## La2CuSi2 (space group C2/m)
r²SCAN results
net magnetic moment μ: 0.00 μB/atom

## La2Rh3Au (space group R-3m)
r²SCAN results
EFG tensor eigenvalue Vzz for Au: -32.1 ×10²¹ V/m²
EFG asymmetry parameter η at the Au site: 0.00
absolute value of the nuclear quadrupole coupling constant of gold: 425 MHz
highest nuclear quadrupole resonance frequency of gold: 213 MHz

## KHgICl2 (space group P21/m)
r2SCAN+rVV10 results
EFG tensor eigenvalue Vzz for Hg: 31.1 ×10²¹ V/m²
EFG asymmetry parameter η at the Hg site: 0.74

## LiPbCu2Cl6 (space group C2)
r2SCAN+U+rVV10 results
mean atomic volume: 23.5 Å³/atom

## CdSnF6 (space group R-3), Li on Cd's site, in the growth that favours it most
r2SCAN with HSE06 band edges results
remark: further charges may be stable
E_form (EF at midgap): 0.52 eV

## Bi2Sn2O7(110) [Fd-3m] on an AlInAs2(100) [P-4m2] [zincblende (110)] substrate
r2SCAN+rVV10 results
interface dipole potential: -0.32 eV

## LaFeC2 (space group Amm2)
r2SCAN with spin–orbit coupling results
magnetocrystalline anisotropy K: 0.029 MJ/m³
magnetocrystalline anisotropy energy: 0.010 meV per magnetic atom

## La5Ni2Al (space group I4/mcm)
r²SCAN results
EFG tensor eigenvalue Vzz for Ni: -4.96 ×10²¹ V/m²
EFG asymmetry parameter η at the Ni site: 0.10
absolute value of the nuclear quadrupole coupling constant of nickel: 19.4 MHz
highest nuclear quadrupole resonance frequency of nickel: 9.73 MHz
EFG tensor eigenvalue Vzz for Al: -0.62 ×10²¹ V/m²
EFG asymmetry parameter η at the Al site: 0.00

## AlCrS3 (space group Cmc21)
r2SCAN with spin–orbit coupling results
orbital magnetic moment of chromium with spins along the a axis: -0.016 Bohr magnetons
m_orb(Cr) for M ∥ b: -0.016 Bohr magnetons

## 1L-GeSe supported on Pd(100)
r2SCAN+rVV10 results
remark: the sheet didn't stay whole
interlayer spacing at the contact: 1.652 angstrom

## PtRh5Te12 (space group C2/m)
r2SCAN+rVV10 results
EFG tensor eigenvalue Vzz for Pt: 4.61 ×10²¹ V/m²
EFG asymmetry parameter η at the Pt site: 0.03

## LaMnAlGe2 (space group I-4m2)
r2SCAN with spin–orbit coupling results
magnetocrystalline anisotropy K: -0.088 MJ/m³
magnetocrystalline anisotropy energy: -0.054 meV per magnetic atom

## cubic yttria (space group Ia-3), manganese atom occupying an yttrium lattice site, 8a site (0, 0, 0), most favorable growth conditions for the defect
r2SCAN with HSE06 band edges results
E_form (EF at midgap): 1.34 eV

## ZnCo2O4 (space group Fd-3m), on the r2SCAN+U structure
G0W0 from PBE results
calculated bandgap: 1.76 eV
expt.: ZnCo2O4 (Fd-3m): optical gap = 2.26 eV (film, optical transmission)

## ordered Mg0.125Zn0.875O (space group P3m1), native zinc interstitial, in the growth limit that most favours this defect
r2SCAN with HSE06 band edges results
remark: further charges may be stable
E_form at the VBM (q = +2): -2.08 eV
E_form at the VBM (q = +1): 0.56 eV

## Zr2IrPdCu2Al2 (space group P-4m2)
r²SCAN results
absolute value of the nuclear quadrupole coupling constant of iridium: 62.4 MHz
highest nuclear quadrupole resonance frequency of iridium: 31.2 MHz

## CoNiZnGa (space group F-43m)
r2SCAN with spin–orbit coupling results
magnetocrystalline anisotropy K: 0.26 MJ/m³
magnetocrystalline anisotropy energy: 0.078 meV per magnetic atom

## BiAuSeS (space group R3m)
r2SCAN and r2SCAN+rVV10 results
remark: signs depend on the cell's orientation
linear electro-optic coefficient r51: 0.11 pm/V

## Na (space group Im-3m)
BEEF-vdW results
longitudinal velocity of sound: 3.18 km/s
transverse sound velocity: 1.47 km/s
Debye temperature θD: 130 K
expt.: longitudinal speed of sound = 3310 m/s (293 K), transverse speed of sound = 1620 m/s, or 1.62 km/s, Debye temperature = 158 K (low temperature limit)

## a-Sb38S62 (at.%)
r2SCAN+rVV10 results
remark: this method failed its lab check; its conductivities tend to be low
Allen-Feldman thermal conductivity at 300 K: 0.190 W/(m K)

## Co3NiAs4 (space group Pm)
r2SCAN with spin–orbit coupling results
m_orb(Ni) for M ∥ [1 0 0.14]: 0.002 Bohr magnetons
m_orb(Ni) for M ∥ [−0.19 0 1]: 0.001 Bohr magnetons

## Cu2Si (space group P-62m)
r²SCAN results
hyperbolic spectral bandwidth Δ(ħω): 0.00 eV

## Cu3SnF8 (space group C222)
HSE results
calculated bandgap: 0.20 eV

## Ba2Mg6RhZn (space group R-3m)
r²SCAN results
average Bader volume per Ba atom: 33.5 Å³
average Bader volume per Mg atom: 14.2 Å³
average Bader volume per Rh atom: 65.6 Å³
average Bader volume per Zn atom: 60.6 Å³